First-principles data

- MgZnHf2O6 in R3, -0.8% biaxial strain in the (0001) plane: DFT (r2SCAN) average volume per atom 11.3 Å^3/atom
- In3GaN4 in No. 6, +1% biaxial strain in the (010) plane: DFT-PBEsol average volume per atom 14.5 Å^3/atom
- AsRuO3 in R3m, -0.8% biaxial strain in the (0001) plane: DFT-PBEsol average volume per atom 12.7 Å^3/atom
- Ru2IrNi in No. 25, +1% uniaxial strain along [100]: DFT-PBEsol average volume per atom 13.0 Å^3/atom
- HfZrS4 in No. 119: rev-vdW-DF2 average volume per atom 22.9 Å^3/atom
- CdZnS2 in No. 115: DFT-PBEsol average volume per atom 21.9 Å^3/atom
- TiSiN2O in No. 9: MACE-MPA-0 (machine-learned potential) average volume per atom 14.4 Å^3/atom
- SnSi3Ge4 in No. 38, -1% biaxial strain in the (001) plane: DFT-PBE average volume per atom 23.5 Å^3/atom
- NaCuHBr2 in No. 47, at 5 GPa: PET-OMat-S (machine-learned potential) average volume per atom 17.1 Å^3/atom
- HfWTi2O8 in Cmmm, -3% uniaxial strain along [100]: DFT (r2SCAN) average volume per atom 11.0 Å^3/atom
- TiSnS4 in No. 82, -3% uniaxial strain along [001]: DFT (r2SCAN) average volume per atom 27.2 Å^3/atom
- AuCdSi in No. 69: DFT-PBEsol average volume per atom 18.4 Å^3/atom
- Mg2Zn3S5 in No. 160, -3% biaxial strain in the (0001) plane: DFT-PBEsol average volume per atom 19.7 Å^3/atom
- Al3In in I4/mmm: DFT-PBEsol average volume per atom 18.6 Å^3/atom
- Mg2PH in No. 187, at 6 GPa: CHGNet 0.3.0 (machine-learned potential) average volume per atom 17.6 Å^3/atom
- WRuO4 in Cmmm, +1% biaxial strain in the (010) plane: DFT-PBEsol average volume per atom 10.9 Å^3/atom
- CdSnO2 in No. 99: SevenNet-l3i5+D3(BJ) (machine-learned potential) average volume per atom 16.0 Å^3/atom
- ZrTiSi4 in No. 22: DFT-PBE average volume per atom 15.5 Å^3/atom
- In3GaPSb3 in No. 38: DFT (r2SCAN) average volume per atom 31.1 Å^3/atom
- Cd2Zn2Se3Te in No. 25: PET-MAD-S 1.6 (machine-learned potential) average volume per atom 27.1 Å^3/atom
- Hg2SeTe in No. 115: DFT (r2SCAN) average volume per atom 32.6 Å^3/atom
- body-centered cubic wolfram: DFT-PBE average volume per atom 16.2 Å^3/atom [measured: volume 15.85 Å³/atom (diffraction)]
- Sr2PtTeO6 in No. 87: DFT-PBEsol average volume per atom 13.4 Å^3/atom
- Mg3As2 (trimagnesium diarsenide) in No. 224, +2.4% biaxial strain in the (001) plane: DFT (LDA) average volume per atom 23.5 Å^3/atom [measured: unstrained Mg3As2 (Pn-3m): volume 22.70 Å³/atom (diffraction)]
- zircon-type LuPO4 in I41/amd: PET-OMAD-S (machine-learned potential) average volume per atom 11.7 Å^3/atom [measured: volume 11.45 Å³/atom (diffraction)]
- InGa3O6 in No. 8, +0.8% uniaxial strain along [001]: GFN1-xTB (tight binding) average volume per atom 11.9 Å^3/atom
- β-Ni3Sb in Fm-3m: MACE-MPA-0 (machine-learned potential) average volume per atom 13.0 Å^3/atom [measured: Ni3Sb (Pmmn): volume 13.02 Å³/atom (diffraction)]
- jadeite (NaAlSi2O6), -1.5% biaxial strain in the (001) plane: DFT (r2SCAN) average volume per atom 9.8 Å^3/atom [measured: unstrained NaAlSi2O6 (C2/c): volume 10.03 Å³/atom (114 K, diffraction)]
- TaW in Cmmm: PET-OMat-S (machine-learned potential) average volume per atom 17.1 Å^3/atom
- Fe3MnPt3Ni5 in No. 47: DFT-PBEsol average volume per atom 12.1 Å^3/atom
- Al3P2As in No. 156, -1.5% uniaxial strain along [0001]: DFT-PBE average volume per atom 21.6 Å^3/atom
- hcp zirconium, at 8 GPa: DFT-PBEsol average volume per atom 20.9 Å^3/atom [measured: Zr (P63/mmc) at ambient pressure: volume 23.28 Å³/atom (diffraction)]